DFT-PBE run on PdIr₃GeSi in Pmma finished: density of states within about 0.4 eV of the Fermi level = 0.567 states/eV per atom
HSEsol run on TiV₃O₆ in R3, under biaxial strain of +1% in the (0001) plane, other dimensions fixed finished: largest spin moment on one atom = 1.801 μB
DFT-PBEsol run on Al4PAs2Sb in Pmm2 (remark: doubtful) finished: mean electronic relative permittivity = 10.12, long-wavelength refractive index (mean over directions) = 3.180
DFT (LDA) run on Ge₄N₄OS in Cm, +2% [010] uniaxial strain finished: energy relative to the unstrained cell = 2.673 meV/atom, uniaxial stress, positive in tension = 3.224 GPa
AM05 run on PtLiSi in F4̄3m, (001)-plane biaxial strain: +1% finished: density of states within about 0.2 eV of the Fermi level = 0.438 states/eV per atom, mean Fermi velocity = 8.331 10⁵ m/s, energy relative to the unstrained cell = 0.863 meV/atom, mean in-plane stress, positive in tension = 0.927 GPa
DFT-PBE run on AuAgZn₆ in R3̄m, pressurized to 5 GPa finished: volume = 14.8 Å³/atom
DFT-PBEsol run on W₂MoSi₆ in C222, (100)-plane biaxial strain: +1.2% finished: energy relative to the unstrained cell = 6.058 meV/atom, mean in-plane stress, positive in tension = 6.032 GPa
EAM (force field) run on Pt in Fm-3m, at 3 GPa finished: volume = 14.9 Å³/atom [observed: Pt (Fm-3m) at ambient pressure: volume 15.08 Å³/atom (diffraction)]
PBE+D3(BJ) run on beta-LiPb in Pm-3m (remark: doubtful) finished: energy relative to the P-6m2 order = -93.84 meV/atom
DFT (LDA) run on PtSSe, two-dimensional crystal, isotropic in-plane strain of +4.8% (remark: doubtful) finished: ionization potential = 6.16 eV
DFT-PBEsol run on Ni₂AgSn in Fm3̄m, (110)-plane biaxial strain: +1.2% finished: density = 10.00 g/cm³, mean distance to the nearest neighbour = 2.624 Å, shortest distance from Ag to its first shell of neighbours = 2.633 Å, longest distance from Ag to its first shell of neighbours = 2.662 Å, strain normal to the (110) plane = -1.118 %
AM05 run on KCo₂In₉ in P6/mmm, (101̄0)-plane biaxial strain: -3% finished: density of states within about 0.4 eV of the Fermi level = 0.319 states/eV per atom
DFT-PBEsol run on Ba2TiSnO6 in Amm2 finished: calculated band gap = 2.24 eV
DFT-PBEsol run on TaW₆N₇ in R3̄ finished: density = 16.18 g/cm³, mean distance to the nearest neighbour = 2.114 Å, lattice constant a = 8.184 Å, lattice constant c = 7.333 Å, mean distance from the W site to its 6 nearest neighbours = 2.184 Å
PET-OMat-S (machine-learned potential) run on TiNbPt₄Al₂ in P4/mmm finished: formation energy = -0.81 eV/atom
DFT-PBE run on zinc zirconate (ZnZrO₃) in R3c finished: calculated smallest direct gap = 3.616 eV
DFT-PBE run on Ag5CuSn2 in Pmm2, -3% uniaxial strain along [100] finished: calculated band gap = 0.00 eV
DFT-r2SCAN run on InGaAlSb3 in Cm finished: formation energy = -0.24 eV/atom
SCAN run on vanadium (V) in Im3̄m finished: bulk modulus = 201 GPa [observed: bulk modulus 162 GPa]
DFT-r2SCAN run on Cd₃Al₂Sn₃C₂ in P6̄m2, pressurized to 3 GPa finished: calculated band gap = 0.00 eV
r²SCAN+rVV10 run on InGaAl₄N₆ in Cm, (100)-plane biaxial strain: +1.6% finished: calculated band gap = 2.89 eV
DFT-PBEsol run on CdZnC4N4S4 in I-4, -1.2% uniaxial strain along [001] finished: calculated band gap = 3.53 eV
HSE06@PBE run on AgP₂BiSe₆, two-dimensional crystal, isotropic in-plane strain of -3% (remark: doubtful) finished: ionization potential = 6.19 eV
PBE+D3(BJ) run on WMo₂VTeO₇ in Cm finished: mean distance from the Te site to its 3 nearest neighbours = 2.784 Å